DFT results

With optB88-vdW, we obtain for Sn4S2TeSe [Pm] (+1.2% biaxial strain in the (001) plane) a calculated band gap of 0.7 eV.
Calculations on ordered W0.25Mo0.75O2 [P-6m2] (uniaxial [1-100] strain of +2%) with rev-vdW-DF2 yield a calculated band gap of 0.4 eV.
With PW91, we obtain for Zn2NCl [P-4m2] a calculated band gap of 0.3 eV. In the lab, Zn2NCl (Pna21) shows a band gap of 3.21 eV.
With GGA-PBE, we obtain for 15R-zinc sulphide a calculated band gap of 2.3 eV. Experimentally, ZnS (phase not stated) has a band gap of 3.68 eV (300 K).
With DFT-LDA, we obtain for As2SiWO8 [Pm] a calculated band gap of 1.9 eV.
With HSE, we obtain for NaLiTa2O4 [P-3m1] a calculated band gap of 2.5 eV.
Calculations on layered α-lithium aluminum oxide (uniaxial [0001] strain of +1%) with HSE06@PBE yield a calculated band gap of 8.3 eV.
Calculations on ordered Sn0.5625Si0.4375 [Cm] (+3.6% equibiaxial strain in (001)) with DFT-LDA yield a calculated band gap of 0.0 eV.
Calculations on RuNiSi3 [I4mm] with GGA-PBE yield a calculated band gap of 0.0 eV.
Calculations on Hf2ZrTiO8 [Pmm2] (at 10 GPa) with HSE yield a calculated band gap of 3.9 eV.
Calculations on Sr2ZrPbO6 [Pmm2] (at 6 GPa) with SCAN yield a calculated band gap of 1.6 eV.
With GW (G0W0 from PBE), we obtain for AuI [P42/ncm] a calculated band gap of 2.3 eV.
With r²SCAN+D3(BJ), we obtain for berndtite (tin disulfide) [P-3m1] (uniaxial [1-100] strain of -1%) a calculated band gap of 1.7 eV. In the lab, unstrained SnS2 (2H, P-3m1) shows a band gap of 2.2 eV (indirect).
With HSE, we obtain for zinc-blende cadmium oxide a calculated band gap of 1.0 eV. As measured, CdO (Fm-3m) has an optical gap of 2.5 eV.
Calculations on norsethite BaMgC2O6 [R-3m] with r²SCAN yield a calculated band gap of 4.7 eV.
With HSE, we obtain for Sn2STe [Cm] (remark: doubtful: the step to a band edge, which was taken from another method's bands, may not hold here) a calculated band gap of 0.0 eV.
Calculations on ScAl4GaN6 [P3m1] with GW (G0W0 from PBE) yield a calculated band gap of 4.3 eV.
With GGA-PBEsol, we obtain for cubic rubidium cadmium fluoride a calculated band gap of 3.0 eV.
Calculations on ordered Si0.25Ge0.75C [P-43m] with GW (G0W0 from PBE) yield a calculated band gap of 2.4 eV.
With GW (G0W0 from PBE), we obtain for gallium arsenide a calculated band gap of 1.0 eV. In experiments on it, the band gap is 1.43 eV (bulk).
With GW (G0W0 from PBEsol), we obtain for ordered ZnS0.5Se0.5 [P3m1] a calculated band gap of 2.6 eV.
Calculations on ordered AlP0.5As0.5 [P3m1] with GW (G0W0 from LDA) yield a calculated band gap of 2.2 eV.
With HSE06@PBE, we obtain for B-tantala [C2/c] a calculated band gap of 5.0 eV. Measurements on Ta2O5 (orthorhombic) find a band gap of 4.1 eV.
Calculations on Ba3ZrHf2O9 [P4/mmm] (+1% (001) biaxial strain, out-of-plane dimension fixed) with GGA-PBEsol yield a calculated band gap of 3.2 eV.